Simulation summary

cubic Ba3N3OP (P213, no. 198) by r2SCAN -> net moment 0.00 μB per atom
Sr4Ag3As4 (P63/mmc) by r2SCAN -> shear modulus 29 GPa, Young's modulus 74 GPa
trigonal Cu3Ga2Ni6Si (P-3m1, no. 164), (0001)-oriented surface, slab: large by the study of adsorption in BEEF-vdW (on RPBE's structures) -> spread of the adsorption energy of CH3 over BEEF-vdW's ensemble 0.13 eV
orthorhombic PtSi2 (Pnnm, no. 58) by r2SCAN -> shear modulus 80 GPa, Young's modulus 205 GPa
cubic InN (F-43m, no. 216) by HSE06 -> net moment 0.00 μB per atom
hexagonal ClHOZn (P63mc, no. 186), (10-10)-oriented surface by HSE06, as a correction to r2SCAN+rVV10 -> ionisation energy by HSE06 8.27 eV, electron affinity by HSE06 at the most stable face 3.82 eV
orthorhombic Ni2Sc3Zr3 (Amm2, no. 38) by r2SCAN -> density 5.38 g/cm³, energy above competing phases 58 meV/atom, cohesive energy 5.02 eV/atom, states at Fermi level 0.64 per eV per atom
SrPb2Bi (P4/mmm) by r2SCAN+rVV10 -> energy of formation -0.48 eV per atom
trigonal MoSSe (P-3m1, no. 164), (0001)-oriented surface by HSE06, as a correction to r2SCAN+rVV10 (remark: edges about 0.7 eV deeper on a face of like energy) -> ionisation energy by HSE06 4.97 eV, electron affinity by HSE06 at the most stable face 3.75 eV
CoB2 (P21/m) by r2SCAN -> shear modulus 165 GPa, Young's modulus 411 GPa
Sr3SbBr3 (I4132), Se on Br's site by the study of a defect (r2SCAN, along one configuration coordinate) -> defect's Huang-Rhys factor 35.6, room-temperature width of the acceptor's emission band 0.38 eV
rhombohedral CaIO6Rb3 (R-3c, no. 167) by r2SCAN -> shear modulus 25 GPa, Young's modulus 63 GPa
trigonal B12HfIn9O36PbSc (P3, no. 143) by DD-r2SCANH with spin-orbit coupling -> excess of the least direct gap over the band gap by DD-r2SCANH 0.21 eV
monoclinic HfMg4O6 (C2, no. 5) by HSE06 -> theoretical least direct gap 6.66 eV, theoretical band gap with spin-orbit coupling 6.64 eV
TiB2 (C2/m) by r2SCAN -> energy of formation -0.77 eV per atom [experimental value: TiB2 (P6/mmm): formation enthalpy -323.9 kJ/mol, or -1.119 eV/atom]
trigonal CoNi2 (P-3m1, no. 164), (0001)-oriented surface by r2SCAN -> work function 4.77 eV
CsPt3Ga4 (P4/mmm), (001) surface by r2SCAN+rVV10 -> surface energy 0.44 J/m²
triclinic Ba5Mn5O48S12Tl2 (P1, no. 1), (1-11)-oriented surface by r2SCAN+U (remark: may be polar) -> surface energy 0.50 J/m²
rhombohedral Se3Sn2 (R-3m, no. 166) by r2SCAN+rVV10 -> density 6.06 g/cm³, energy above competing phases 27 meV/atom, cohesive energy 3.44 eV/atom, states at Fermi level 0.30 per eV per atom
hexagonal B4In3K2N4Sn2 (P-6m2, no. 187) by r2SCAN -> density 3.82 g/cm³, energy above competing phases 110 meV/atom, cohesive energy 4.73 eV/atom, states at Fermi level 0.24 per eV per atom
cubic F8H2KY3 (F-43m, no. 216) by HSE06 -> energy of formation -3.42 eV per atom
Rb2V3O8 (P4bm) by r2SCAN+U (remark: the magnetic order is undecided) -> largest atomic moment 0.66 μB, magnetisation 0.05 T, lead of parallel spins over the best other order 0.0 meV per magnetic atom
monoclinic H2NaO4Sb (C2/m, no. 12) by r2SCAN+rVV10 -> energy of formation -1.52 eV per atom
monoclinic Hf5O9S (P21/c, no. 14) by HSE06 -> theoretical least direct gap 3.28 eV